Formula & Space group & measured & Theory & Remark & Result \\
\hline
CsIn$_3$ & I-4m2, No. 119 & volume 34.77 Å³/atom (diffraction) & r2SCAN & - & volume 36 Å³/atom \\
Sr$_2$Ag$_4$Zn$_3$Ga & P-4m2, No. 115 & - & r2SCAN & - & plasma frequency 4.89 eV; rms Fermi velocity 6.98 ×10⁵ m/s; resistivity times mean free path 15.2 ×10⁻¹⁶ Ω m²; lowest plasma frequency 3.96 eV; highest plasma frequency 5.30 eV; resistivity times mean free path along best axis 12.7 ×10⁻¹⁶ Ω m² \\
SrGaSiH & P3m1, No. 156 & - & r2SCAN+SOC & - & valence split off energy 0.088 eV; valence spin splitting 6 meV; conduction spin splitting 0.00 meV; conduction spin splitting coefficient α 0.22 eV Å \\
Ba2Ag3InGa4 & P-4m2 & - & r2SCAN & - & unscreened plasma energy of free electrons 4.32 eV; least unscreened plasma energy over polarisations 3.14 eV; lowest plasmon 10.84 eV; plasmonic quality −ε1/ε2 at 633 nm 0.59; sunlight absorbed by an opaque piece 36 %; daylight through a 10 nm film 34 % \\
Bi4Cu4S9 & Pnma & - & r2SCAN+SOC & - & valence spin splitting 0.00 meV; valence spin splitting coefficient α 0.00 eV Å; conduction spin splitting 0.00 meV; conduction spin splitting coefficient α 0.00 eV Å \\
Zr2Zn & Cmcm & - & r2SCAN & metallic, and in good metals electrons carry most of the heat & bulk over shear modulus 2.66; longitudinal sound speed 4.68 km/s; transverse sound speed 2.34 km/s; mean sound speed 2.63 km/s; Debye temperature 288 K; minimum lattice thermal conductivity 0.71 W/(m K) \\
RbGeCl$_3$ & P2$_1$/m, No. 11 & volume 30.86 Å³/atom (diffraction) & r2SCAN+rVV10 & - & volume 30 Å³/atom \\
InGaSnF6 & P3m1 & - & r2SCAN+rVV10 & - & distance to the next valence band 1.44 eV \\
Sc7V9O24 & P1 & - & r2SCAN+U shifted to the HSE06 gap & - & refractive index at 589 nm (at 40° from c) 2.16; refractive index at 589 nm (at 51° from a) 2.20; refractive index at 589 nm (at 33° from b) 2.24 \\
ordered Mg$_{0.5}$Cd$_{0.5}$Te & P3m1, No. 156 & - & HSE06 & - & calculated band gap 1.8 eV \\
Sr$_5$Fe$_3$W$_2$O$_{15}$ & I4/m, No. 87 & - & r2SCAN+U & - & net spin moment (with spin-orbit coupling) 9.00 μB per formula unit \\
C$_5$H$_8$N$_2$ & P2$_1$/c, No. 14 & - & r2SCAN+rVV10 & - & nearest neighbours (C–H) 1.08 Å; nearest neighbours (C–N) 1.33 Å \\